Task: estimate the rMS-RPBEl result for CaCo3CuB [P6/mmm].
Answer: DOS within ~0.4 eV of E$_{F}$ 0.725 states/eV per atom, near-E$_{F}$ spin polarization -52.68 % and maximum spin magnetic moment on a single atom 1.008 μB

Q: What does EV93 give for La3MnSb5 [P63/mcm]?
A: The DOS within ~0.4 eV of E$_{F}$ is 0.486 states/eV per atom, the near-E$_{F}$ spin polarization is 21.16 % and the maximum spin magnetic moment on a single atom is 3.368 μB.

Q: What does MS-B86bl give for ZrScP$_{2}$ [Imma]?
A: The DOS within ~0.4 eV of E$_{F}$ is 0.334 states/eV per atom.

Task: estimate the PBEsol result for D024 ZrPd3 [P63/mmc].
Answer: DOS within ~0.4 eV of E$_{F}$ 0.194 states/eV per atom

Q: What does r2SCAN+rVV10 give for ZrNb3Se8 [R-3m] (+2.4% biaxial strain in the (0001) plane)?
A: The DOS within ~0.4 eV of E$_{F}$ is 0.566 states/eV per atom, the ΔE vs. the undeformed cell is 12.24 meV atom⁻¹ and the average in-plane stress (tensile positive) is 3.368 GPa.

Task: estimate the PBEsol result for Fe$_{3}$Ta$_{2}$Zr [P4/mmm] (FM).
Answer: DOS within ~0.4 eV of E$_{F}$ 0.812 states/eV per atom, near-E$_{F}$ spin polarization 45.19 % and maximum spin magnetic moment on a single atom 0.888 μB

Task: estimate the HSE06 result for Co$_{7}$Cu$_{5}$ [P3m1] (with the lattice vectors of Rh$_{5}$Co$_{7}$).
Answer: DOS within ~0.4 eV of E$_{F}$ 0.299 states/eV per atom, near-E$_{F}$ spin polarization -23.39 % and maximum spin magnetic moment on a single atom 2.199 μB

Q: What does r2SCAN+rVV10 give for Sr3Fe2O4Cl2 [I4/mmm]?
A: The DOS within ~0.4 eV of E$_{F}$ is 0.225 states/eV per atom, the near-E$_{F}$ spin polarization is -66.97 % and the maximum spin magnetic moment on a single atom is 3.450 μB.
As measured, it has an ordered moment of 2.82 μB (for Fe).